orthorhombic TiNiSi$_{2}$ in Pmn2$_{1}$ by BEEF-vdW → heat of formation -0.52 eV atom⁻¹
tetragonal BaAgGa$_{3}$ in I4mm by PET-OMat-S (machine-learned potential) → cell volume per atom 23.9 Å3/atom
tetragonal Cs$_{2}$FeBrF$_{6}$ in I4/mmm, [110] axis strained uniaxially by -1.2% by rMS-RPBEl → magnetic moment per atom 0.30 μ_B/atom
tetragonal TiFe$_{2}$Al in P4/mmm, ε$_{biax}$ = -1.5% in the (100) plane by PET-OMat-S (machine-learned potential) (remark: without LO-TO splitting) → highest phonon wavenumber at q = 0 (without LO–TO splitting) 370 1/cm
monoclinic Fe$_{4}$SiGe$_{3}$ in Cm, NM calculation by DFT-PBEsol → cell volume per atom 12.5 Å3/atom
orthorhombic BaSrRhH$_{5}$ in Imm2, +2.4% axial strain along [100] at fixed cross-section by EV93 → m$_{e}$* 0.80 mₑ
orthorhombic WSn$_{2}$ in Fddd, lattice fixed to that of CrSn$_{2}$ by DFT-HSE06 → N(E) within ~0.4 eV of E$_{F}$ 0.293 states/eV per atom
trigonal LuHBrI in P$\bar{3}$m1, P$\bar{3}$m1 ordering, 15% unlike pairs by optPBE-vdW (remark: doubtful: it includes the strain energy of another functional's geometry) → energy difference ΔE with respect to the P$\bar{3}$m1 arrangement having 10% dissimilar-atom pairs 0.645 meV atom⁻¹
trigonal LaScO$_{3}$ in P3m1 by DFT (LDA) (remark: doubtful: it includes the strain energy of another functional's geometry) → heat of formation -3.66 eV atom⁻¹
monoclinic Ba$_{2}$PbWO$_{6}$ in C2/m by optB88-vdW → G$_{H}$ 27.27 GPa, polycrystalline Young's modulus (Hill) 75.45 GPa, Poisson's ratio ν$_{H}$ in the Hill approximation 0.384, longitudinal sound velocity v$_{l}$ (polycrystalline) 4.344 km/s, v$_{t}$ (polycrystal) 1.887 km/s
MnFeCo3Pt3 in P4mm by SCAN → N(E) within ~0.2 eV of E$_{F}$ 0.744 states/eV per atom, spin polarisation of the electronic states near the Fermi level -47.83 %, largest local spin magnetic moment μ$_{spin}$ 3.558 Bohr magnetons
hexagonal CsLaS$_{2}$ in P6$_{3}$/mmc by PBEsol+D3(BJ)+U → theoretical E$_{g}$ (direct) 2.563 eV
rhombohedral La$_{4}$Ti$_{3}$O$_{12}$ in R$\bar{3}$, at 12 gigapascals by PET-OMat-S+D3(BJ) (machine-learned potential) → cell volume per atom 11.5 Å3/atom [measured: La4Ti3O12 (R-3) at ambient pressure: volume = 12.33 Å³/atom (diffraction)]
tetragonal Mg$_{5}$SeTe$_{4}$ in I$\bar{4}$ by HSE06@PBE → theoretical band gap 3.18 eV
MnV2S6 in C2/m by rev-vdW-DF2 → N(E) within ~0.2 eV of E$_{F}$ 0.348 states/eV per atom, spin polarisation of the electronic states near the Fermi level -24.19 %, largest local spin magnetic moment μ$_{spin}$ 1.327 Bohr magnetons
Sb4Te3 in R-3m, +5.4% shear strain between [11-20] and [0001] by DFT-HSE06 → theoretical band gap 0.00 eV
monoclinic C$_{3}$H$_{4}$I$_{2}$O$_{2}$ in P2$_{1}$/c, at 1.5 gigapascals by DD-RSH-CAM → theoretical band gap 5.14 eV
monoclinic Ca$_{4}$Ni$_{4}$Al in C2/m, ε$_{biax}$ = +1.5% in the (010) plane by DFT-PBEsol → E$_{strained}$ − E$_{unstrained}$ 2.847 meV atom⁻¹, mean in-plane stress σ$_{∥}$ (positive = tensile) 1.474 GPa
tetragonal ScMn$_{2}$Zn$_{4}$ in I4/mmm by MACE-MPA-0 (machine-learned potential) (remark: not the ground state) → bulk modulus K 64 GPa
tetragonal Mg$_{2}$Ti$_{2}$Ir$_{2}$InAl in P$\bar{4}$m2, ε$_{biax}$ = +1% in the (001) plane by DFT-PBEsol → hole effective mass m$_{h}$* harmonically averaged over directions 0.679 mₑ, median optical transition energy E$_{med}$ 2.358 eV, E$_{strained}$ − E$_{unstrained}$ 1.191 meV atom⁻¹, mean in-plane stress σ$_{∥}$ (positive = tensile) 1.281 GPa
orthorhombic Ag$_{2}$Co$_{5}$Cu in Cmmm by DFT (LDA) → magnetic moment per atom 1.01 μ_B/atom
trigonal Ce$_{2}$HfO$_{6}$ in P$\bar{3}$m1, [0001] axis strained uniaxially by -3% by DFT-PBEsol → hole effective mass m$_{h}$* harmonically averaged over directions 1.700 mₑ, E$_{strained}$ − E$_{unstrained}$ 6.757 meV atom⁻¹, uniaxial stress σ (positive in tension) -5.744 GPa
tetragonal Pb$_{2}$ZnSnTe$_{4}$ in P4/mmm by PET-MAD-S 1.6 (machine-learned potential) → lowest Γ-point phonon frequency excluding acoustic modes (imaginary reported as negative) -100.8 1/cm
orthorhombic BaSrZr$_{2}$O$_{6}$ in Imm2, [100] axis strained uniaxially by +2% by DFT-r2SCAN (remark: doubtful) → hole effective mass m$_{h}$* harmonically averaged over directions 2.404 mₑ